Formula; Symmetry; System; Method; Result; experiment
TaYO4; No. 119; under biaxial strain of +2.4% in the (001) plane; r2SCAN+rVV10; "E_strain 14.91 meV per atom; mean in-plane stress σ_∥ (positive = tensile) 6.854 GPa"; -
beta-H2NiO2; -; -; LDA; highest spin magnetic moment among all atomic sites 1.558 μ_B; ordered moment = 2 μB (beta, brucite type, powder, for Ni, neutron diffraction)